Simulation summary

| compound | symmetry | system | method | remark | volume per atom [Å³/atom] | measured |
|---|---|---|---|---|---|---|
| Sn4ZrGe3 | #156 | - | DFT-PBE | - | 31.3 | - |
| NaLiS2 | #194 | ε_biax = +0.75% in the (0001) plane | DFT-PBE | - | 20.1 | - |
| KNa3Ga6 | #107 | - | PET-OMat-S (machine-learned potential) | - | 25.5 | - |
| YTaSe4 | #15 | - | DFT-PBE | - | 25.1 | - |
| t-HfO2 | - | - | DFT-PBE | - | 11.3 | HfO2 (P21/c): volume = 11.53 Å³/atom (diffraction) |
| Al4PAs3 | #215 | uniaxial strain ε = +2% along [001] | DFT-r2SCAN | - | 22.5 | - |
| beta-FeB | Pnma | - | DFT-PBE | - | 8.0 | volume = 8.23 Å³/atom (300 K, diffraction) |
| ZnIn | Pmma | - | BLYP | doubtful: it relaxed to a cell whose proportions differ from the given one's by over 8% | 25.2 | - |
| HfP2S6 | #43 | ε_biax = -1% in the (001) plane | PET-MAD-S 1.6 (machine-learned potential) | - | 27.1 | - |
| rock-salt TiN | #225 | ε_biax = -1.5% in the (001) plane | GFN1-xTB (tight binding) | - | 9.0 | unstrained TiN (Fm-3m): volume = 9.51 Å³/atom (diffraction) |
| TaNbP2 | #44 | - | WC | - | 15.6 | - |
| AgCu2Sb | P3m1 | - | MACE-MPA-0 (machine-learned potential) | - | 17.8 | - |
| HfZr3Se8 | #115 | at 0.5 GPa | GFN1-xTB (tight binding) | - | 24.0 | - |
| rock-salt CsCl | #225 | at 6 GPa | DFT-PBE | - | 34.3 | CsCl (Fm-3m) at ambient pressure: volume = 43.24 Å³/atom (diffraction) |
| TiNbN2 | #141 | - | rev-vdW-DF2 | - | 10.2 | - |
| Ta3Zr2NbN3 | #8 | - | DFT-r2SCAN | - | 14.1 | - |
| Ga7NSb6 | R3m | - | DFT-PBE | - | 27.5 | - |
| α-PbO2-type TiO2 | - | uniaxial strain ε = -0.5% along [001] | GFN1-xTB (tight binding) | - | 9.1 | unstrained TiO2 (P42/mnm): volume = 10.41 Å³/atom (diffraction) |
| PtAg | #221 | - | EAM (force field) | - | 16.0 | - |
| CuAu-ordered GaInP2 | #115 | - | GFN1-xTB (tight binding) | - | 24.1 | - |
| BaCa2Bi2 | #164 | - | DFT-PBEsol | - | 39.5 | - |
| RhPtO4 | #65 | - | SevenNet-0 (machine-learned potential) | - | 11.1 | - |
| hcp Zr | - | uniaxial strain ε = +0.5% along [0001] | DFT-PBE | - | 23.5 | unstrained Zr (P63/mmc): volume = 23.28 Å³/atom (diffraction) |
| W3ZrS8 | #187 | - | PBE+D3(BJ) | - | 18.3 | - |
| InGa2SbBi2 | P3m1 | +1.5% biaxial strain in the (0001) plane | DFT-r2SCAN | - | 33.8 | - |
| Ga2TeSe | #160 | - | DFT (LDA) | - | 26.1 | - |
| CoCuAl6 | #187 | at 2.5 GPa | DFT-PBEsol | - | 14.1 | - |
| GeSi5N8 | #82 | uniaxial strain ε = +1.5% along [110] | GFN1-xTB (tight binding) | - | 10.7 | - |
| beta-ErH2 | Fm-3m | - | SevenNet-l3i5 (machine-learned potential) | - | 11.3 | volume = 11.20 Å³/atom (diffraction) |
| Ru7Rh3 | #187 | - | DFT-r2SCAN | - | 13.6 | - |
| Mn3PtNi8 | #123 | ε_biax = +1.2% in the (001) plane | PET-OMat-S (machine-learned potential) | - | 11.8 | - |
| GaAlNSb | Pmm2 | - | DFT-PBEsol | - | 18.3 | - |